Calculated properties

Task: estimate the HSE06+D4 result for LiAuCl2 (R-3m).
Answer: calculated direct band gap 2.929 eV

Q: What does rSCAN give for trigonal NbSi5C3Ge3 (P3m1, no. 156) ((0001) plane strained biaxially by +1.2%)?
A: The density of states N(E) averaged over approximately E_F ± 0.4 eV is 0.248 states/eV per atom.

Q: What does SevenNet-l3i5+D3(BJ) (machine-learned potential) give for triclinic NaH2As3O9 (P-1, no. 2) ((001) plane strained biaxially by +0.5%)?
A: The volume per atom is 11.8 Å³ per atom.
Experiment gives unstrained NaH2As3O9 (P-1) a volume of 11.56 Å³/atom (diffraction).

Task: estimate the rVV10 result for tetragonal BaSnO2 (P4mm, no. 99).
Answer: ρ 6.280 g cm⁻³, average nearest-neighbor distance 2.366 Å, a-axis length 4.336 Å and c 4.052 Å

Q: What does PBE+D3 give for InAlPAs (R3m) (+6.75% shear strain between [1-100] and [0001])?
A: The calculated direct band gap is 0.654 eV.

Task: estimate the DFT (PBE) result for triclinic Ga3Al3AsP5 (P1, no. 1).
Answer: calculated energy gap 1.53 eV

Task: estimate the GFN1-xTB (tight binding) result for wurtzite InP (P63mc) (-3% biaxial strain in the (11-20) plane, other dimensions held).
Answer: strain-induced change in total energy 25.57 meV/atom and ⟨σ_∥⟩ (tension positive) -5.470 GPa

Q: What does PET-MAD-S 1.6 (machine-learned potential) give for cubic Te (tellurium) (Pm-3m, no. 221) ((001) plane strained biaxially by +2%)?
A: The strain-induced change in total energy is 7.596 meV/atom and the ⟨σ_∥⟩ (tension positive) is 1.788 GPa.

Task: estimate the MACE-MPA-0+D3(BJ) (machine-learned potential) result for LaSc2BiO6 (R3).
Answer: lowest optical phonon frequency at Γ (imaginary shown as negative) 93.28 cm-1

Task: estimate the BLYP result for orthorhombic W2MoO9 (Cmmm, no. 65) (-0.75% strain applied along the [001] axis).
Answer: calculated energy gap 0.20 eV

Task: estimate the DFT (PBEsol) result for Sc3Ga3WO12 (R3).
Answer: volume per atom 10.8 Å³ per atom

Task: estimate the DFT (PBEsol) result for rhombohedral KTiPI (R3m, no. 160).
Answer: volume per atom 25.9 Å³ per atom

Task: estimate the GFN1-xTB (tight binding) result for trigonal TiMoS2Se2 (P3m1, no. 156) (remark: doubtful: it relaxed to a cell whose proportions differ from the given one's by over 8%).
Answer: calculated direct band gap 0.469 eV

Task: estimate the MACE-MPA-0 (machine-learned potential) result for trigonal MgCd2CuO4 (P3m1, no. 156).
Answer: bulk elastic modulus 94 GPa

Task: estimate the PET-OMat-S (machine-learned potential) result for orthorhombic PtAgCuAl (Pmmm, no. 47) (+2.4% strain applied along the [001] axis).
Answer: volume per atom 14.9 Å³ per atom

Task: estimate the DFT (PBEsol) result for orthorhombic W5Mo (Cmmm, no. 65).
Answer: density of states N(E) averaged over approximately E_F ± 0.2 eV 0.508 states/eV per atom

Q: What does DFT (PBE) give for SnSi3O8 (C2/m)?
A: The volume per atom is 9.1 Å³ per atom.

Task: estimate the PET-OMat-S (machine-learned potential) result for wurtzite indium antimonide (P6_3mc, no. 186).
Answer: c44 16.31 GPa, ν_H 0.292, empirical Vickers hardness estimate 2.910 GPa, polycrystalline P-wave velocity 3.495 km s⁻¹, transverse elastic wave velocity in the polycrystal 1.893 km s⁻¹ and Debye temperature from elastic wave velocities 189.6 K
Measurements on InSb (F-43m) find a longitudinal speed of sound of 3.66 km/s (298 K), a transverse speed of sound of 1.91 km/s (293 K) and a Debye temperature of 202 K. Measurements on InSb (sphalerite, F-43m) find a Poisson's ratio of 0.27. Measurements on InSb (zincblende, F-43m) find a Knoop hardness of 2.19 GPa (300 K).

Task: estimate the PET-OMat-S (machine-learned potential) result for Cd2SnS2Te (Imm2).
Answer: lowest optical phonon frequency at Γ (imaginary shown as negative) -77.01 cm-1

Q: What does PET-OMAD-S (machine-learned potential) give for tetragonal BaPbTi2O6 (P4/mmm, no. 123) (at p = 10 GPa)?
A: The lowest optical phonon frequency at Γ (imaginary shown as negative) is -59.17 cm-1.

Task: estimate the DFT (PBEsol) result for orthorhombic InSn (Cmme, no. 67) ((100) plane strained biaxially by -1.5%).
Answer: density of states N(E) averaged over approximately E_F ± 0.2 eV 0.478 states/eV per atom and mean magnitude of the group velocity on the Fermi surface 10.29 10⁵ m/s

Task: estimate the PBE+U result for orthorhombic Cd2AsVO6 (Cmc2_1, no. 36).
Answer: net spin moment 0.00 μB per atom

Q: What does PET-OMat-S (machine-learned potential) give for BaCaRe2H18 (P-3m1) (+2.4% uniaxial strain along [0001])?
A: The strain-induced change in total energy is 1.011 meV/atom and the longitudinal stress in uniaxial tension (+) or compression (−) is 1.508 GPa.

Task: estimate the DFT (PBE) result for orthorhombic PdNiSi2 (Pmm2, no. 25) (-2.25% strain applied along the [001] axis).
Answer: density of states N(E) averaged over approximately E_F ± 0.4 eV 0.270 states/eV per atom

Task: estimate the GLLB-SC result for monoclinic Sr2SeSO2 (Cc, no. 9).
Answer: m_h* (harmonic average over directions) 1.515 m_0

Q: What does revTPSS give for tetragonal InLi3H8N4 (I-4, no. 82)?
A: The conduction-band effective mass is 1.15 m_0.

Q: What does DFT (PBEsol) give for monoclinic ordered InP0.6Sb0.4 (Cm, no. 8) ((001) plane strained biaxially by +2.4%)?
A: The a-axis length is 14.68 Å, the lattice parameter b is 4.442 Å, the c is 10.60 Å, the ρ is 5.126 g cm⁻³, the average nearest-neighbor distance is 2.621 Å and the minimum distance from P to its nearest neighbors is 2.550 Å.

Q: What does optB88-vdW give for TiNbSi2 (Fm-3m)?
A: The volume per atom is 15.6 Å³ per atom.

Task: estimate the DFT (PBE) result for Cu11Ni (P-6m2).
Answer: formation energy per atom 0.02 eV/atom

Task: estimate the DFT (PBEsol) result for tetragonal CaBi2Pb (P4/mmm, no. 123).
Answer: density of states N(E) averaged over approximately E_F ± 0.2 eV 0.598 states/eV per atom and mean magnitude of the group velocity on the Fermi surface 6.818 10⁵ m/s

Task: estimate the PBE0 result for sphene (calcium titanium silicate) (C2/c, no. 15).
Answer: calculated direct band gap 5.519 eV

Q: What does GFN1-xTB (tight binding) give for monoclinic Ga2AlAs3 (Cm, no. 8)?
A: The volume per atom is 23.2 Å³ per atom.